## 9R perovskite BaSiO3
r2SCAN+D4 results
average volume per atom: 11.7 Å³/atom

## Si2Te [Cmcm, orthorhombic], at a pressure of 2 GPa
LDA results
density of electronic states g(E) within roughly 0.2 eV on either side of the Fermi level: 0.257 states/eV per atom

## Al2S2Se [I41md, tetragonal]
GW (G₀W₀@r2SCAN) results
theoretical bandgap energy: 4.66 eV

## rutile GeO2 [P42/mnm], +3.6% shear strain between [001] and [100]
r²SCAN results
average nearest-neighbor distance ⟨dNN⟩: 1.859 Å
shortest O–neighbor distance in the first coordination shell: 1.859 Å
largest O–ligand distance in the first coordination shell: 1.909 Å

## Ni-Cu compound NiCu8 [I4/mmm, tetragonal]
SOGGA results
density of electronic states g(E) within roughly 0.2 eV on either side of the Fermi level: 0.342 states/eV per atom

## Ca-Pd-Sn compound CaPd2Sn [C2/m, monoclinic]
HISS results
density of electronic states g(E) within roughly 0.4 eV on either side of the Fermi level: 0.382 states/eV per atom

## Sn3MgSe2Te2 [R3m], on the lattice of Pb3MgSe2Te2
GGA-PBEsol results
average nearest-neighbor distance ⟨dNN⟩: 2.981 Å
mean bond length between the Sn site and its 6 nearest neighbours: 3.113 Å

## indium gallium aluminum antimonide (InGa3Al2Sb6) [P3m1, trigonal]
GGA-PBEsol results
remark: without LO-TO splitting
top zone-centre optical mode: 317 cm^-1

## La6Sb3Se2S [C2/m, monoclinic]
CHGNet 0.3.0 (machine-learned potential) results
lowest zone-center optical phonon frequency (negative if imaginary): 30.03 cm^-1

## La2Cr2O3Te2 [I4/mmm, tetragonal]
PET-OMat-S (machine-learned potential) results
remark: not the ground state
polycrystalline shear modulus in the Voigt-Reuss-Hill approximation: 21.85 GPa
E_Hill: 59.28 GPa
elastic tensor component C11: 148.5 GPa
elastic tensor component C12: 64.57 GPa
elastic tensor component C13: 45.93 GPa
elastic tensor component C33: 68.59 GPa

## Mg-Hf-Bi compound MgHfBi [P4/nmm, tetragonal]
vdW-DF2 results
average volume per atom: 25.9 Å³/atom

## Cs3NaMoWO8 [P3m1, trigonal], biaxial ε∥ = -0.5%, (0001) plane
HSE06+BSE results
electron–hole binding energy of the lowest direct excitonic state: 3.027 eV
EX (lowest bright state): 4.409 eV
index of refraction at 589 nm (excitons included): 1.788

## indium gallium aluminum antimonide (In2GaAl2Sb5) [R3m, rhombohedral]
GAM results
lowest zone-center optical phonon frequency (negative if imaginary): 26.80 cm^-1

## zirconium niobium arsenide (ZrNbAs) [I4/mmm, tetragonal], biaxial ε∥ = +1.6%, (001) plane
optB88-vdW results
density of electronic states g(E) within roughly 0.2 eV on either side of the Fermi level: 0.531 states/eV per atom
strain-induced change in total energy: 8.445 meV atom⁻¹
mean biaxial stress (tension positive): 4.312 GPa

## In4PAsSb2 [Cm, monoclinic]
r²SCAN results
cell parameter a: 14.77 Å
cell length b: 4.442 Å
lattice parameter c: 7.692 Å
D_calc: 5.404 g/cc
average nearest-neighbor distance ⟨dNN⟩: 2.655 Å
∠(a, c) of the conventional cell: 100.0 deg

## Ba2Hg3Ga [Pmm2]
GGA-PBEsol results
polycrystalline shear modulus in the Voigt-Reuss-Hill approximation: 11.88 GPa
E_Hill: 31.51 GPa
ν_VRH: 0.326
polycrystalline longitudinal elastic wave velocity vl: 2.277 km/s
S-wave velocity of the polycrystalline material: 1.156 km/s
elastic-constant Debye temperature TD: 124.9 K

## Ni-Cu compound NiCu [Amm2, orthorhombic]
GGA-PBEsol results
average volume per atom: 10.8 Å³/atom

## Ir, biaxial ε∥ = -1.6%, (111) plane
r2SCAN+D3(BJ) results
average volume per atom: 13.7 Å³/atom
experiment: unstrained Ir (Fm-3m): volume 14.15 Å³/atom (diffraction)

## Re-In compound ReIn [P6/mmm, hexagonal]
r²SCAN results
remark: without LO-TO splitting
top zone-centre optical mode: 246 cm^-1

## FrRbAg2Te2 [P-3m1]
HISS results
theoretical bandgap energy: 1.54 eV

## GeHfO3 [P21/m, monoclinic]
GGA-PBEsol results
heat of formation: -2.56 eV per atom

## Tl2AgBiCl6 [Fm-3m]
GGA-PBEsol results
electron effective mass m*: 0.37 m_0

## PtPb2 [Fm-3m]
MACE-MPA-0 (machine-learned potential) results
heat of formation: -0.20 eV per atom

## Mo3Ir [Pm-3n]
r²SCAN results
average volume per atom: 15.3 Å³/atom